Computed values

[r²SCAN] RuCoVMg [F-43m, No. 216] (remark: metallic, and in good metals electrons carry most of the heat): bulk-to-shear modulus ratio = 1.73, longitudinal speed of sound = 6.22 km/s, shear sound velocity = 3.55 km/s, Debye velocity = 3.95 km/s, θD = 501 K, κph,min = 1.3 W/mK
[r2SCAN+rVV10] ThLi2Cs2Se4 [C2/m, No. 12]: effective mass of holes at 2° to the a-axis = 0.91 m_e, mh* along b = 1.9 m_e, effective mass of holes at 2° to the ab-plane normal = 2.3 m_e
[r2SCAN+U] FeSr2O4 [P21/c, No. 14]: formation energy relative to the convex hull = 86 meV atom⁻¹, density ρ = 4.69 g/cm3
[r²SCAN] TiAgEuO4 [Pbcm, No. 57]: atomic volume = 13 Å3/atom [measured: volume 12.78 Å³/atom (diffraction)]
[r²SCAN] SnCo2Mg2 [P4/mbm, No. 127]: principal EFG component Vzz at the Mg site = 1.46 ×10²¹ V/m², asymmetry parameter of the electric field gradient at Mg = 0.23, Mg quadrupolar coupling magnitude = 7.02 MHz, highest pure quadrupole resonance frequency of magnesium = 2.08 MHz, principal EFG component Vzz at the Co site = 6.33 ×10²¹ V/m², asymmetry parameter of the electric field gradient at Co = 0.40
[r2SCAN shifted to the HSE06 gap] LiYbC2N4 [Pbcn, No. 60]: real part of the refractive index for E ∥ a at 589 nm = 2.49, real part of the refractive index for E ∥ b at 589 nm = 1.79, refractive index nc at 589 nm = 1.85
[r²SCAN] ZnFe2Ti2 [Immm, No. 71]: R(450 nm) = 53 %, R(550 nm) = 53 %, R(633 nm) = 52 %, R(650 nm) = 53 %
[r2SCAN+rVV10] C15H10BrClO [P-1, No. 2]: average QTAIM charge of C = 0.05 e, average QTAIM charge of H = 0.08 e, average QTAIM charge of O = -1.19 e, average QTAIM charge of Br = -0.09 e, average QTAIM charge of Cl = -0.24 e
[r²SCAN] RhCa2P [Amm2, No. 38]: avg. Im ε_inter for λ from 800 to 2500 nm = 8.3
[r²SCAN] SnMg2Tl3F9 [P-3m1, No. 164]: electron DOS mass mde = 2.6 m_e, 300 K effective density of conduction-band states NC = 1.1e+20 cm⁻³, spacing of the two lowest CBs = 0.00 eV, mh* = 11 m_e, mdh* = 11 m_e, effective density of states at the valence band edge at 300 K = 8.7e+20 cm⁻³
[r²SCAN] OsHfP [P-62m, No. 189]: hafnium 5d density of states at the Fermi energy per eV per hafnium atom = 0.76, osmium 5d density of states at the Fermi energy per eV per osmium atom = 0.72, phosphorus 3p density of states at the Fermi energy per eV per phosphorus atom = 0.18
[r2SCAN+rVV10] KRb2Cl3 [Immm, No. 71]: principal EFG component Vzz at the Rb site = 0.62 ×10²¹ V/m², asymmetry parameter of the electric field gradient at Rb = 0.23, Rb quadrupolar coupling magnitude = 2.01 MHz, highest pure quadrupole resonance frequency of rubidium = 1.01 MHz, principal EFG component Vzz at the K site = -0.52 ×10²¹ V/m², asymmetry parameter of the electric field gradient at K = 0.90